DFT results

[PBEsol] monoclinic Pt₂NiTe₃ (001) (C2/m), t_film = 7.6 Å: density of states N(E) averaged over approximately E_F ± 0.2 eV = 0.378 states/eV per atom
[HSE03] wurtzite MgO (101̄0), t_film = 8.6 Å: conduction band minimum below the vacuum level = 2.32 eV [lab value: MgO (Fm-3m): electron affinity = 0.85 eV]
[PBEsol] orthorhombic AgCuNiSn (Pmn2₁): lattice parameter a = 4.336 Å, unit cell dimension b = 5.004 Å, unit-cell edge length c = 5.463 Å, theoretical density = 9.774 g cm⁻³, ⟨d_NN⟩ = 2.618 Å, minimum distance between any two atoms = 2.607 Å
[SevenNet-l3i5 (machine-learned potential)] cubic ordered Sn₀.₇₅Si₀.₂₅C (P4̄3m), neutral oxygen at an interstitial site, 32-atom supercell, elemental reference states: formation energy E_f = -0.80 eV
[PBE] trigonal GaAlNP (112̄0) (P3m1), t_film = 5.3 Å: ionization energy = 5.44 eV
[PBEsol] monoclinic In₂SnSiO₇ (010) (Cm), t_film = 4.4 Å: surface energy per unit area = 1.18 J/m2
[SevenNet-l3i5 (machine-learned potential)] monoclinic La₂LuYO₆ (Pm), neutral lanthanum vacancy (site 1 of 2), 30-atom supercell, elemental reference states: formation energy E_f = 11.61 eV
[r²SCAN] tetragonal MgHg₂Te₃ (I4̄m2): directional harmonic mean hole mass ⟨1/m_h*⟩⁻¹ = 0.131 m_e
[LDA] trigonal CuI (P3m1), two-dimensional (2D) nanosheet, thickness of 2 layers: directional harmonic mean hole mass ⟨1/m_h*⟩⁻¹ = 0.543 m_e
[PBE] SnSeTe, two-dimensional (2D) nanosheet (remark: doubtful): vacuum work function = 5.25 eV
[PBEsol] ferroelectric NaNO₂ (110), t_film = 5.9 Å: surface energy per unit area = 0.11 J/m2
[r²SCAN] Si2CGe (R3m), (11-20) surface, 6.9 Å film: density of states N(E) averaged over approximately E_F ± 0.2 eV = 0.232 states/eV per atom
[PBE+D3(BJ)] 3R-MoSeS (R3m): calculated band gap = 0.67 eV [lab value: MoSeS (Janus 1H monolayer, P3m1): optical gap = 1.75 eV (monolayer, 77 K, photoluminescence)]
[PBEsol] tetragonal PdGa₅ (I4/mcm), lead-on-gallium substitution (2-fold site), 1 out of 20: energy of substitution = 1.37 eV
[PW91] rhombohedral Si₅P₆O₂₅ (R3̄), neutral silicon vacancy (site 3 of 3), 36 atoms per supercell: total magnetization of the cell = 4 Bohr magnetons, largest atomic spin magnetic moment = 0.707 Bohr magnetons
[PET-MAD-S 1.6 (machine-learned potential)] cubic ordered Al₀.₇₅In₀.₂₅As (P4̄3m): polycrystalline transverse sound velocity = 2.879 km s⁻¹, Θ_D (elastic) = 329.7 K